Simulation summary

orthorhombic Ga3P2N in No. 36 (+1.6% [001] uniaxial strain) was studied in DFT-PBEsol, where its largest Ga–ligand distance in the first coordination shell equals 2.021 Å and its mean strain normal to the load axis equals -0.264 %. Within SevenNet-0 (machine-learned potential), orthorhombic TaNbS5 in No. 38 (remark: doubtful: it relaxed to a cell whose proportions differ from the given one's by over 8%) is found to have a lowest zone-center optical phonon frequency (negative if imaginary) of -148.5 cm⁻¹. monoclinic ordered Sc0.875In0.125N in No. 10 was studied in mBJ, where its direction-averaged hole mass mh (harmonic mean) equals 0.567 m0. Within DFT-PBE, rhombohedral ScInAl2O6 in No. 146 is found to have a direction-averaged hole mass mh (harmonic mean) of 2.086 m0. Within DFT-PBEsol, trigonal In3P2Sb in No. 156 is found to have an a-axis length of 4.301 Å, a cell length c of 10.60 Å, a theoretical density of 5.165 g/cc and an average nearest-neighbor distance of 2.587 Å. Within r²SCAN+D3(BJ), monoclinic ordered MoS0.25Se1.75 in No. 6 (-1% [100] uniaxial strain) is found to have a direction-averaged hole mass mh (harmonic mean) of 0.925 m0, a strain energy per atom of 1.143 meV atom⁻¹ and a uniaxial stress σ (positive in tension) of -1.829 GPa. orthorhombic La2TiO5 was studied in PET-MAD-S 1.6 (machine-learned potential), where its atomic volume equals 15 A^3/atom. When it is measured, the volume is 15.47 Å³/atom (diffraction). NiCl2 in P-3m1 was studied in HSEsol, where its magnetic moment per atom equals 0.7 Bohr magnetons per atom. Within PET-OMAD-S (machine-learned potential), tetragonal WO2 in No. 136 (cell parameters taken from SnO2) is found to have a polycrystalline shear modulus in the Voigt-Reuss-Hill approximation of 53.88 GPa, a polycrystalline Young's modulus (Hill) of 146.6 GPa, a C11 of 226.7 GPa, a C12 of 172.7 GPa, a C13 of 156.6 GPa and a C33 of 177.5 GPa. Within DFT-PBE, CaSrNb2O6 in P4/mmm is found to have an electronic DOS in a window of about ±0.2 eV centered on the Fermi energy of 0.240 states/eV per atom. TiPdSi2 in Pmc21 (+3% biaxial strain in the (001) plane) was studied in PET-OMat-S (machine-learned potential), where its strain energy per atom equals 14.13 meV atom⁻¹ and its mean in-plane stress σ∥ (positive = tensile) equals 4.774 GPa. orthorhombic ordered InP0.25As0.75 in No. 38 was studied in SevenNet-0 (machine-learned potential), where its polycrystalline shear modulus in the Voigt-Reuss-Hill approximation equals 18.79 GPa, its polycrystalline Young's modulus (Hill) equals 49.45 GPa, its Poisson's ratio νH in the Hill approximation equals 0.316, its hardness (Vickers, empirical estimate) equals 2.837 GPa, its longitudinal sound velocity vl (polycrystalline) equals 3.672 km/s and its speed of sound (shear waves, polycrystal) equals 1.906 km/s. Within SevenNet-l3i5 (machine-learned potential), Zn2InScO5 in P63/mmc is found to have an E_f of -2.0 eV per atom. cubic CsRbTeI6 in No. 216 (+3% [001] uniaxial strain) was studied in DFT-HSE06, where its computed electronic band gap equals 1.8 eV. Within PBE+D3(BJ), tetragonal CuSbF2I2 in No. 99 is found to have a theoretical density of 5.901 g/cc, an average nearest-neighbor distance of 2.431 Å, an a-axis length of 3.918 Å, a cell length c of 8.747 Å and an average I-site bond length (first coordination sphere) of 2.777 Å. Within GW (G0W0 from PBEsol), orthorhombic BC2N in No. 17 (under biaxial strain of -2.4% in the (010) plane, other dimensions fixed) is found to have a computed electronic band gap of 3.6 eV. When unstrained BC2N (phase not stated) is measured, the band gap is 2.0 eV. orthorhombic Pb2FeTaO6 in No. 25 was studied in optB86b-vdW+U (remark: not the ground state), where its largest single-site spin moment (m_max) equals 4.320 μB. When Pb2FeTaO6 (alloy, R3m) is measured, the ordered moment is 3.08 μB (for Fe, 10 K, neutron powder diffraction). Within Stillinger-Weber (force field), monoclinic ordered ZnS0.25Se0.75 in No. 9 is found to have an atomic volume of 22 A^3/atom. alpha-Na2MoO4 was studied in DFT-PBEsol, where its direction-averaged hole mass mh (harmonic mean) equals 6.354 m0. Within MACE-MPA-0 (machine-learned potential), wurtzite MgO in No. 186 is found to have an incompressibility of 120 GPa. In experiments on MgO (periclase, Fm-3m), the bulk modulus is 162.2 GPa (adiabatic, ultrasonic). Within WC, AlB2-type HoB2 is found to have a magnetic moment per atom of 1.3 Bohr magnetons per atom. In the lab, HoB2 (P6/mmm) shows a net moment of 3 μB/atom (in a field of 5 T, at 2 K, by magnetisation, on a single crystal). Within DFT-PBE, hexagonal Pt2Bi3 in No. 194 is found to have an electronic DOS in a window of about ±0.2 eV centered on the Fermi energy of 0.475 states/eV per atom. cubic Li2O in No. 225 was studied in DFT-PBEsol, where its lowest zone-center optical phonon frequency (negative if imaginary) equals 450.6 cm⁻¹ and its orientationally averaged electronic relative permittivity εr,∞ equals 2.956. As measured, it has an electronic permittivity of 2.68 (infrared reflectivity). hexagonal Li4InGe in No. 187 was studied in DFT-PBEsol (remark: doubtful: it includes the strain energy of another functional's geometry), where its E_f equals -0.2 eV per atom. PtSeTe in P3m1 (+2.4% uniaxial strain along [11-20]) was studied in DFT-PBEsol, where its mean strain normal to the load axis equals -0.905 %. Within PET-OMat-S (machine-learned potential), tetragonal Ba2FeNbO6 in No. 139 is found to have an atomic volume of 14 A^3/atom. monoclinic SnGeSeTe in No. 6 ([100], [010] shear strain component = +5.4%) was studied in r²SCAN+rVV10, where its direction-averaged hole mass mh (harmonic mean) equals 0.415 m0, its strain energy per atom equals 8.958 meV atom⁻¹ and its stress in shear equals 1.888 GPa. CrOsHgZn in P4mm (at 8 GPa) was studied in DFT-PBEsol, where its a-axis length equals 3.189 Å, its cell length c equals 5.734 Å, its theoretical density equals 14.47 g/cc, its average nearest-neighbor distance equals 2.568 Å and its average of the 9 shortest interatomic distances from the Os site equals 2.666 Å. Within DFT-PBEsol, monoclinic CdAl4O7 in No. 15 (remark: doubtful) is found to have a direction-averaged hole mass mh (harmonic mean) of 1.534 m0. Within PBE+D3(BJ), monoclinic ZrPtS4 in No. 10 (-4.5% [010] uniaxial strain) is found to have an a-axis length of 5.714 Å, a unit-cell parameter b of 3.446 Å, a cell length c of 5.886 Å, a theoretical density of 5.942 g/cc, an average nearest-neighbor distance of 2.438 Å and a minimum first-shell distance around Pt of 2.401 Å. Within DFT-r2SCAN, monoclinic ordered Hf0.5Ti0.5N in No. 12 (+2.4% biaxial strain parallel to (001)) is found to have a largest Ti–ligand distance in the first coordination shell of 2.288 Å and an ε⊥ (normal to the (001) plane) of -1.492 %. Within DFT-PBE, rhombohedral La2GaYO6 in No. 148 is found to have an E_f of -3.0 eV per atom.